Computed values

Task: estimate the PBE result for the (111) surface of C15 LaRh2.
Answer: surface energy 1.4 J/m²

Q: What does r²SCAN give for C15 ScIr2 [Fd-3m]?
A: The density is 14.32 g/cm³, the cohesive energy is 6.90 eV/atom and the states at Fermi level is 0.606 per eV per atom.

Task: estimate the r²SCAN result for the Ti-Pt compound TiPt8 [I4/mmm, No. 139].
Answer: density 19.59 g/cm³, cohesive energy 6.06 eV/atom and states at Fermi level 0.97 per eV per atom

Task: estimate the VASP (PBEsol with hybrid band edges) result for ZnTe–CdTe mixed crystal with 3% CdTe and As impurities at a density of 10^20 cm⁻³ (growth conditions: 1000 °C, anion share 0.25).
Answer: log10 of the holes per cm³ 19.88, log10 of the compensating charge per cm³ 19.35 and supersaturation 0.227 eV

Q: What does r²SCAN give for Th4Rh4PbSn [Pmmm]?
A: The density is 11.53 g/cm³, the energy above competing phases is 25 meV/atom, the cohesive energy is 6.05 eV/atom and the states at Fermi level is 0.55 per eV per atom.

Q: What does r²SCAN give for K4SiO4 [P-42_1c, No. 114]?
A: The volume is 17 Å³ per atom.
When K4SiO4 (P21/c) is measured, the volume is 17.59 Å³/atom (diffraction).

Q: What does PET-MAD (on structures that it relaxed, not DFT) give for the (001) surface of ZrTiAs [I4/mmm]?
A: The barrier to splitting gaseous H2 by a learned potential, which relaxed the structures is 0.05 eV and the barrier to splitting adsorbed H2 by a learned potential, which relaxed the structures is 0.18 eV.

Task: estimate the r²SCAN result for the (001) surface of sodium aluminum germanide NaAlGe [P4/nmm, No. 129].
Answer: work function 2.1 eV